Simulation summary

compound; space group; system; functional; remark; result; experiment
SnSi2Ge3; Imm2; -0.5% uniaxial strain along [001]; r2SCAN meta-GGA; -; "E(ε) − E(0) 0.213 meV/atom; uniaxial stress σ (positive in tension) -0.507 GPa"; -
Ga3AlAs2Sb2; Pmm2; -; SevenNet-0 (machine-learned potential); -; V/N 26.7 Å^3/atom; -
rhombohedral lead hafnium zirconium oxide (Pb2HfZrO6); R3m; at 6 GPa; rev-vdW-DF2; -; me* 0.32 m_0; -
trigonal silver bismuth sulphide; P3m1; -; rev-vdW-DF2; -; V/N 27.8 Å^3/atom; AgBiS2 (P-3m1): volume = 22.79 Å³/atom (diffraction)
rhombohedral intermetallic PtNi3Ga4; R3; -; DFT-LDA; doubtful: it includes the strain energy of another functional's geometry; formation enthalpy -0.48 eV/atom; -
TaRuRhCo; Pmmm; +1.5% uniaxial strain along [010]; PET-OMat-S (machine-learned potential); -; "E(ε) − E(0) 1.785 meV/atom; uniaxial stress σ (positive in tension) 2.795 GPa"; -
orthorhombic lead gallium oxide (PbGa2O4); Ama2; -; DFT (PBE); -; "a 8.725 Å; cell length b 9.530 Å; lattice parameter c 5.342 Å; ρ 6.141 g cm⁻³; average nearest-neighbor distance 1.926 Å"; a = 8.575, b = 9.424, c = 5.22 Å (diffraction, on the paper's own axes)
AlB2-type niobium diboride; -; +1.5% uniaxial strain along [1-100]; PET-OMat-S (machine-learned potential); -; "E(ε) − E(0) 3.078 meV/atom; uniaxial stress σ (positive in tension) 7.105 GPa"; -
orthorhombic ordered W0.25Mo0.75S2; Pmm2; -; r2SCAN+rVV10; doubtful: it includes the strain energy of another functional's geometry; formation enthalpy -1.03 eV/atom; -
orthorhombic silver aluminum arsenide (Ag6AlAs); Pmm2; -; DFT (PBE); -; formation enthalpy 0.01 eV/atom; -
monoclinic cobalt nickel silicide (CoNi3Si4); Pm; -; DFT (PBEsol); -; DOS near EF (about ±0.2 eV) 0.268 states/eV per atom; -
orthorhombic barium tungsten oxide; Cmcm; -; MACE-MPA-0 (machine-learned potential); -; V/N 15.3 Å^3/atom; -
trigonal ScIn2B3N6; P31m; -; MACE-MPA-0 (machine-learned potential); -; lowest zone-centre optic mode frequency (negative when imaginary) -166.8 cm^-1; -
tetragonal ordered Sn0.1Si0.4Ge0.5; I-4; +1.6% uniaxial strain along [001]; GFN1-xTB (tight binding); -; "hole eff. mass (directional harmonic avg.) 0.180 m_0; E(ε) − E(0) 1.390 meV/atom; uniaxial stress σ (positive in tension) 1.177 GPa"; -
trigonal calcium aluminum germanide (CaAl2Ge2); P-3m1; +0.8% uniaxial strain along [0001]; DFT (PBE); -; "DOS near EF (about ±0.2 eV) 0.106 states/eV per atom; E(ε) − E(0) 0.311 meV/atom; uniaxial stress σ (positive in tension) 0.653 GPa"; -
titanium disulphide; -; 2D sheet, on the lattice of TiSe2; HSE03; -; calculated lowest direct band-gap energy E_dir 1.114 eV; -
orthorhombic cobalt nickel silicide (Co3NiSi8); Pmmm; +3% biaxial strain in the (001) plane, other dimensions held; GFN1-xTB (tight binding); -; "E(ε) − E(0) 23.19 meV/atom; avg. in-plane stress (+ = tension) 7.870 GPa"; -
trigonal indium gallium aluminum phosphide (InGaAlP3); P3m1; -; DFT-LDA; -; hole eff. mass (directional harmonic avg.) 0.227 m_0; -
hexagonal ordered Hf0.5Zr0.5N; P-6m2; +0.8% biaxial strain in the (0001) plane; DFT-LDA; doubtful; Fermi velocity averaged over the Fermi surface 4.806 10⁵ m/s; -
orthorhombic intermetallic CoRhAl; Pmmm; -; SevenNet-0 (machine-learned potential); -; incompressibility 136 GPa; -
monoclinic In2GaSe2S; Cm; +2.4% biaxial strain in the (100) plane; PBE+D3(BJ); -; "distance from indium to the furthest atom in its first coordination sphere 2.775 Å; lattice strain Δd/d0 of the (100) planes -1.503 %"; -
tetragonal ordered Ba0.5Sr0.5O; P4/mmm; -; DFT (PBE); -; "lowest zone-centre optic mode frequency (negative when imaginary) -76.14 cm^-1; average high-frequency dielectric constant 4.054"; -
rhombohedral ordered AlP0.25As0.75; R3m; -; PET-MAD-S 1.6 (machine-learned potential); -; incompressibility 71 GPa; -
rhombohedral barium mercury oxide (BaHgO2); R-3m; -; HSE06 hybrid DFT; -; calculated lowest direct band-gap energy E_dir 3.929 eV; -
tetragonal lead zirconium oxide; P4mm; +3.6% biaxial strain in the (100) plane; DFT (PBEsol); -; "lattice parameter c 4.404 Å; ρ 7.663 g cm⁻³; average nearest-neighbor distance 2.120 Å; shortest bond length from Zr to its first coordination sphere 1.941 Å; distance from zirconium to the furthest atom in its first coordination sphere 2.463 Å; lattice strain Δd/d0 of the (100) planes -2.390 %"; unstrained PbZrO3 (Pbam): density = 8.3 g/cm³
monoclinic ordered Zr0.25Hf0.75O2; P2/m; -; DFT-LDA; without LO-TO splitting; ω_max(Γ) 811 cm^-1; -
monoclinic ordered Ga0.5Al0.5Sb; Cm; +3% uniaxial strain along [010]; RPBE+D3; -; calculated lowest direct band-gap energy E_dir 0.416 eV; -
Ge3N4; P31c; +0.5% biaxial strain in the (0001) plane; HSE06@PBE; -; calculated VBM–CBM gap 3.86 eV; -
cubic aluminium nitride; F-43m; -; PET-MAD-S 1.6 (machine-learned potential); -; V/N 10.4 Å^3/atom; AlN (P63mc): volume = 10.43 Å³/atom (diffraction)
tetragonal intermetallic La2Rh2Cd; P4/mbm; -; PET-OMAD-S (machine-learned potential); -; formation enthalpy -0.64 eV/atom; -
tetragonal calcium mercury oxide (Ca3HgO4); P4/mmm; -; r2SCAN+rVV10; -; formation enthalpy -2.56 eV/atom; -
cubic perovskite strontium cobaltate; Pm-3m; -; revPBE; -; calculated VBM–CBM gap 0.00 eV; -